{"formula": "VSnSe4", "case": "sheet", "xc": "DFT (PBEsol)", "remark": "doubtful", "magnetic moment per atom [Bohr magnetons per atom]": 0.1}
{"formula": "Ba2OS", "sg": "R-3m", "case": "+2% equibiaxial strain in (0001)", "xc": "DFT (PBEsol)", "lowest zone-center optical phonon frequency (negative if imaginary) [1/cm]": 64.41, "relative permittivity εr (electronic contribution, averaged over directions)": 4.864, "n∞ (orientational average)": 2.205, "Δn (ne − no)": 0.000}
{"formula": "BAlP2", "sg": "P3m1", "xc": "PET-MAD-S 1.6 (machine-learned potential)", "Voigt–Reuss–Hill shear modulus [GPa]": 71.24, "isotropic Young's modulus in the Voigt–Reuss–Hill (VRH) scheme [GPa]": 171.5, "elastic modulus C11 [GPa]": 180.7, "elastic modulus C12 [GPa]": 38.48, "elastic modulus C13 [GPa]": 40.97, "elastic modulus C33 [GPa]": 283.0}
{"formula": "Pb2BiNbO6", "sg": "Pmm2", "xc": "DFT (PBE)", "hole effective mass mh* harmonically averaged over directions [m₀]": 1.347}
{"formula": "BiCu4LiO4", "sg": "C2", "case": "-1% equibiaxial strain in (001)", "xc": "DFT (PBEsol)", "electron band mass [m₀]": 0.91}
{"formula": "ordered GaTe0.25Se0.75", "sg": "P-3m1", "case": "+2.25% shear deformation between [11-20] and [0001]", "xc": "HSE06@PBE", "computed VBM–CBM gap [eV]": 1.3}
{"formula": "Ta2O5", "sg": "Pmm2", "case": "-1% equibiaxial strain in (001)", "xc": "PET-OMat-S (machine-learned potential)", "mean atomic volume [Å^3/atom]": 13, "measured": "unstrained Ta2O5 (Pmmm): volume 12.73 Å³/atom (diffraction)"}
{"formula": "SnSc2O5", "sg": "Pnma", "xc": "DFT (PBEsol)", "mean atomic volume [Å^3/atom]": 15}
{"formula": "Na6Sn2S7", "sg": "C2/c", "case": "-1.5% biaxial strain in the (100) plane", "xc": "DFT (PBE)", "energy difference ΔE with respect to the unstrained lattice [meV/atom]": 1.084, "direction-averaged in-plane stress σip (positive for tension) [GPa]": -0.451}
{"formula": "SnAuNi2", "sg": "Cmcm", "case": "ε_[100] = +2.4%, uniaxial", "xc": "DFT (PBEsol)", "cell length a [Å]": 6.212, "length of lattice vector b [Å]": 8.676, "c-axis length [Å]": 4.241, "mass density [g/cm^3]": 12.58, "mean NN distance [Å]": 2.584, "distance from tin to the closest atom in its first coordination shell [Å]": 2.575}
{"formula": "Li2TaNbO6", "sg": "R-3", "case": "-1.5% uniaxial strain along [11-20]", "xc": "DFT (PBE)", "cell length a [Å]": 5.198, "c-axis length [Å]": 13.92, "mass density [g/cm^3]": 5.920, "mean NN distance [Å]": 1.986, "distance from niobium to the closest atom in its first coordination shell [Å]": 1.986, "longest Nb bond length in the first coordination shell [Å]": 1.998}
{"formula": "Zn2PI", "case": "2D sheet", "xc": "DFT (PBEsol)", "mean 2D Young's modulus [N/m]": 60.99}
{"formula": "ordered GaTeCl0.5I0.5", "case": "2D sheet", "xc": "DFT (PBEsol)", "hole effective mass mh* harmonically averaged over directions [m₀]": 0.356}
{"formula": "Al2Hf3Ba3As2", "sg": "P-4m2", "xc": "DFT (PBE)", "mass density [g/cm^3]": 5.218, "mean NN distance [Å]": 2.911, "cell length a [Å]": 4.735, "c-axis length [Å]": 16.34, "average first-shell bond length around the As site [Å]": 2.565}
{"formula": "InS", "case": "2D sheet, -1.5% in-plane uniaxial strain perpendicular to the shortest lattice vector", "xc": "DFT (PBE)", "VBM depth below vacuum [eV]": 6.4}
{"formula": "ordered Hf0.25Ti0.75O2", "sg": "C222", "case": "biaxially strained by +3% in the (100) plane, cell otherwise fixed", "xc": "DFT (PBEsol)", "energy difference ΔE with respect to the unstrained lattice [meV/atom]": 24.66, "direction-averaged in-plane stress σip (positive for tension) [GPa]": 10.86}
{"formula": "WCaSr2O6", "sg": "Fm-3m", "case": "at a pressure of 6 GPa", "xc": "DFT (PBEsol)", "mean atomic volume [Å^3/atom]": 13, "measured": "WCaSr2O6 (P21/c) at ambient pressure: volume 13.84 Å³/atom (293 K, diffraction)"}
{"formula": "ordered Mg0.5Zn0.5Te", "sg": "P3m1", "case": "-1% equibiaxial strain in (0001)", "xc": "PBE+D3(BJ)", "energy difference ΔE with respect to the unstrained lattice [meV/atom]": 1.528, "direction-averaged in-plane stress σip (positive for tension) [GPa]": -0.797}
{"formula": "ordered HfSe1.25Te0.75", "sg": "Cm", "case": "Cm atomic arrangement with 46% mixed pairs", "xc": "PBE+D3(BJ)", "mean atomic volume [Å^3/atom]": 26}
{"formula": "fluorite-type CrH2", "xc": "DFT-LDA", "remark": "not the ground state; doubtful", "mean atomic volume [Å^3/atom]": 5}
{"formula": "tetragonal WMgSr2O6", "case": "ε_[001] = -0.8%, uniaxial", "xc": "DFT (PBEsol)", "mean atomic volume [Å^3/atom]": 12}
{"formula": "alpha-SnCsI3", "sg": "Pm-3m", "case": "ε_[001] = +0.8%, uniaxial", "xc": "HSE06 hybrid DFT", "computed VBM–CBM gap [eV]": 0.8}
{"formula": "L12 FePt3", "sg": "Pm-3m", "xc": "DFT-LDA", "remark": "not the ground state", "DOS within ~0.2 eV of EF [states/eV per atom]": 1.248, "average Fermi velocity [10⁵ m/s]": 2.825, "spin polarisation near the Fermi level [%]": -42.61, "largest on-site spin moment [μ_B]": 3.059, "measured": "ordered moment 3.3 μB (Cu3Au type, for Fe, 0 K, saturation moment)"}
{"formula": "Sn3GeSe4", "sg": "Imma", "xc": "DFT (PBEsol)", "mean atomic volume [Å^3/atom]": 25}